Simulation summary

| formula | symmetry | case | method | remark | result | experiment |
|---|---|---|---|---|---|---|
| germania | Pa-3, No. 205 | - | r²SCAN | - | Poisson's ratio (Hill average) 0.244; longitudinal speed of sound in a polycrystal 8.761 km/s; transverse speed of sound in a polycrystal 5.096 km/s; elastic Debye temperature 819.8 K | GeO2 (amorphous): Poisson's ratio 0.214 (glass), Debye temperature 307 K (from elastic constants, sound velocities); GeO2 (rutile, P42/mnm): longitudinal speed of sound 8.56 km/s (293 K, Hill average of single-crystal elastic constants, ultrasonic pulse), transverse speed of sound 4.9 km/s (298 K) |
| beryllium peroxide | Pa-3, No. 205 | - | GGA-PBEsol | - | Poisson's ratio (Hill average) 0.187; longitudinal speed of sound in a polycrystal 11.22 km/s; transverse speed of sound in a polycrystal 6.964 km/s; elastic Debye temperature 1225 K | - |
| Co1 S2 Ti1 | P-31m, No. 162 | - | GGA-PBEsol | doubtful | Poisson's ratio (Hill average) 0.330; longitudinal speed of sound in a polycrystal 5.559 km/s; transverse speed of sound in a polycrystal 2.799 km/s; elastic Debye temperature 390.8 K | - |
| Gd3 Rb1 S6 Tl2 | C2/m, No. 12 | - | GGA-PBEsol | - | Poisson's ratio (Hill average) 0.258; longitudinal speed of sound in a polycrystal 3.705 km/s; transverse speed of sound in a polycrystal 2.116 km/s; elastic Debye temperature 236.3 K | - |
| C1 Ga1 Ti3 | Pm-3m, No. 221 | - | HSE | - | Poisson's ratio (Hill average) 0.232; longitudinal speed of sound in a polycrystal 7.799 km/s; transverse speed of sound in a polycrystal 4.606 km/s; elastic Debye temperature 629.3 K | - |
| Nb1 Ta4 Ti1 | F-43m, No. 216 | - | GGA-PBEsol | - | Poisson's ratio (Hill average) 0.382; longitudinal speed of sound in a polycrystal 4.287 km/s; transverse speed of sound in a polycrystal 1.872 km/s; elastic Debye temperature 238.6 K | - |
| zinc-blende magnesium selenide | - | at p = 1.5 GPa | DFT-LDA | - | Poisson's ratio (Hill average) 0.382; longitudinal speed of sound in a polycrystal 4.692 km/s; transverse speed of sound in a polycrystal 2.051 km/s; elastic Debye temperature 237.0 K | - |
| Ca1 F6 In1 | Fm-3m, No. 225 | - | DFT-LDA | - | Poisson's ratio (Hill average) 0.394 | - |
| Pd1 Ta3 | Cmmm, No. 65 | - | GGA-PBEsol | - | Poisson's ratio (Hill average) 0.359; longitudinal speed of sound in a polycrystal 4.338 km/s; transverse speed of sound in a polycrystal 2.034 km/s; elastic Debye temperature 266.3 K | - |
| Au4 Mg1 Sn1 | F-43m, No. 216 | - | DFT-LDA | - | Poisson's ratio (Hill average) 0.389; longitudinal speed of sound in a polycrystal 3.632 km/s; transverse speed of sound in a polycrystal 1.550 km/s; elastic Debye temperature 195.3 K | - |
| Sr6TiO8 | Fm-3m | - | GGA-PBEsol | - | Poisson's ratio (Hill average) 0.241; longitudinal speed of sound in a polycrystal 6.179 km/s; transverse speed of sound in a polycrystal 3.607 km/s; elastic Debye temperature 467.4 K | - |
| B2 nickel monoaluminide | Pm-3m, No. 221 | - | PET-OMAD-S (machine-learned potential) | - | Poisson's ratio (Hill average) 0.325; longitudinal speed of sound in a polycrystal 6.262 km/s; transverse speed of sound in a polycrystal 3.186 km/s; elastic Debye temperature 467.8 K | Poisson's ratio 0.313 (polycrystal, 295 K) |
| Lu3 Mg1 N1 | Pm-3m, No. 221 | - | DFT-LDA | - | Poisson's ratio (Hill average) 0.239; longitudinal speed of sound in a polycrystal 4.250 km/s; transverse speed of sound in a polycrystal 2.489 km/s; elastic Debye temperature 303.7 K | - |
| Co3 Ni1 | Pmmm, No. 47 | - | GGA-PBEsol | - | Poisson's ratio (Hill average) 0.299; longitudinal speed of sound in a polycrystal 6.439 km/s; transverse speed of sound in a polycrystal 3.448 km/s; elastic Debye temperature 525.3 K | - |
| pyrite-type MgSe2 | - | - | PET-OMAD-S (machine-learned potential) | - | Poisson's ratio (Hill average) 0.272; longitudinal speed of sound in a polycrystal 4.372 km/s; transverse speed of sound in a polycrystal 2.447 km/s; elastic Debye temperature 289.2 K | - |
| Cr4 Hf1 Ti1 | F-43m, No. 216 | - | GGA-PBEsol | - | Poisson's ratio (Hill average) 0.344; longitudinal speed of sound in a polycrystal 5.912 km/s; transverse speed of sound in a polycrystal 2.886 km/s; elastic Debye temperature 403.8 K | - |